Al2In2N2PAs [Pmm2, orthorhombic]
functional: DFT (LDA)
density of states within about 0.4 eV of the Fermi energy: 0.158 states/eV per atom
ω_max(Γ) of the simulation cell: 591.7 cm-1

Mg2HgBN3 [P63/mmc, hexagonal]
functional: DFT-PBEsol
lowest optical phonon frequency at Γ (imaginary shown as negative): 22.85 cm-1

CdLaAg2 [R-3m, rhombohedral]
functional: DFT-HSE06
lowest optical phonon frequency at Γ (imaginary shown as negative): 47.11 cm-1

AuIn3P2Te2 [P-4m2]
functional: DFT-PBEsol
V/N: 29 Å^3/atom

In2GaN2As [P3m1], +3% shear strain between [1-100] and [11-20]
functional: DFT-HSE06
density of states within about 0.2 eV of the Fermi energy: 0.055 states/eV per atom
E_strained − E_unstrained: 2.477 meV atom⁻¹
τ: 1.510 GPa

In2Al2As3Sb [R3m, rhombohedral], +2% strain applied along the [1-100] axis
functional: DFT-r2SCAN
average strain perpendicular to the loading direction: -0.490 %

Ga3AlN4 [I-42m, tetragonal]
functional: DFT-r2SCAN
remark: without LO-TO splitting
ω_max(Γ): 717 cm-1

HgIn2Se4 [P-42m]
functional: DFT-r2SCAN
calculated minimum vertical band gap: 1.056 eV
expt.: HgIn2Se4 (I-4): band gap = 1.45 eV

wurtzite-stannite Ag2ZnSiS4, (001) biaxial strain, ε = +1%
functional: DFT-r2SCAN
E_strained − E_unstrained: 1.407 meV atom⁻¹
⟨σ∥⟩ (tension positive): 1.077 GPa

MgAgCuIn [F-43m]
functional: DFT-PBEsol
lowest optical phonon frequency at Γ (imaginary shown as negative): 90.92 cm-1

Si7Ge9 [P3m1], +2.4% uniaxial strain along [0001]
functional: DFT (LDA)
V/N: 21 Å^3/atom

W2NiPt [Pmmm, orthorhombic], at the lattice parameters of W2RuPt
functional: DFT-HSE06
density of states within about 0.2 eV of the Fermi energy: 0.551 states/eV per atom
⟨vF⟩: 4.536 10⁵ m/s

In5AlP6 [P3m1, trigonal], at the lattice parameters of In5AlAs6
functional: HISS
calculated minimum vertical band gap: 1.558 eV

ScVO3 [R3c]
functional: DFT-HSE06
calculated band-gap energy: 2.3 eV

chromium tetraboride (CrB4) [Immm, orthorhombic]
functional: MS-PBEl
density of states within about 0.2 eV of the Fermi energy: 0.111 states/eV per atom

GaSeCl [P21/m, monoclinic], at the lattice parameters of GaSCl
functional: HSE06+D3
calculated band-gap energy: 3.3 eV

α-GeTe [R3m], at 1.5 GPa
functional: DFT-PBEsol
remark: without LO-TO splitting
ω_max(Γ): 113 cm-1
expt.: GeTe (rhombohedral, R3m) at ambient pressure: highest zone-centre phonon = 123 cm⁻¹ (A1 mode, Raman)

Pb4SeTe3 [Cmmm, orthorhombic]
functional: DFT-HSE06
calculated band-gap energy: 0.9 eV

Mg4SeTe3 [R3m, rhombohedral], (0001) biaxial strain, ε = -0.8%
functional: DFT-r2SCAN
static relative permittivity: 7

Cs2MgCdBr6 [Fm-3m, cubic]
functional: DFT-r2SCAN
remark: without LO-TO splitting
ω_max(Γ): 206 cm-1

Ta2Ni3Rh [R-3m, rhombohedral]
functional: DFT-HSE06
compression modulus: 247 GPa

Cd2HgZnSe3S [Pmm2], -1.2% biaxial strain in the (001) plane
functional: M06-SX
calculated band-gap energy: 1.3 eV

CCl2F2 [Fdd2]
functional: MACE-MPA-0+D3(BJ) (machine-learned potential)
remark: doubtful: it relaxed to a cell whose proportions differ from the given one's by over 8%; without LO-TO splitting
ω_max(Γ): 997 cm-1

Zn2TiGeO6 [R3, rhombohedral]
functional: DFT-HSE06
lattice constant a: 5.043 Å
lattice parameter c: 13.38 Å
calculated density: 5.871 g cm⁻³
mean nearest-neighbour distance: 1.893 Å

EuMg2Au [Cmcm, orthorhombic]
functional: HSEsol
calculated band-gap energy: 0.0 eV

BaMgS2 [Cmcm, orthorhombic]
functional: PET-OMat-S (machine-learned potential)
remark: without LO-TO splitting
ω_max(Γ): 392 cm-1

Pd4Au [C2/m, monoclinic]
functional: DFT-HSE06
remark: without LO-TO splitting
ω_max(Γ): 210 cm-1

Zr2PdN [R-3m, rhombohedral]
functional: DFT-HSE06
density of states within about 0.2 eV of the Fermi energy: 0.524 states/eV per atom
⟨vF⟩: 4.034 10⁵ m/s

IrIn6 [P4/mmm, tetragonal]
functional: r2SCAN+SOC
remark: doubtful
density of states within about 0.2 eV of the Fermi energy: 0.476 states/eV per atom

Ti3Cr2Si2C7 [R3m, rhombohedral], at the lattice parameters of Ti3Mo2Si2C7
functional: HISS
largest single-site spin moment (m_max): 2.384 Bohr magnetons

InGa4PBi4 [R3m, rhombohedral]
functional: DFT-r2SCAN
calculated density: 6.788 g cm⁻³
mean nearest-neighbour distance: 2.677 Å
lattice constant a: 4.422 Å
lattice parameter c: 54.64 Å
mean distance between the bismuth site and the 4 closest atoms: 2.753 Å

In3Al2AsSb4 [R3m, rhombohedral], (10-10) biaxial strain, ε = -2%
functional: SevenNet-0 (machine-learned potential)
V/N: 32 Å^3/atom